Computed values

Experiment gives W0.5Mo0.5Se2 (monolayer, P63/mmc) an optical gap of 1.65 eV (monolayer, 12 K, photoluminescence). Within HSE03, a neutral Mo monovacancy in ordered W0.5Mo0.5Se2 (P-6m2) (biaxially strained by -1.2% in the (0001) plane, cell of 24 atoms) is found to have a computed largest gap near E_F of 0.440 eV and a computed energy gap between occupied and unoccupied states of 0.092 eV.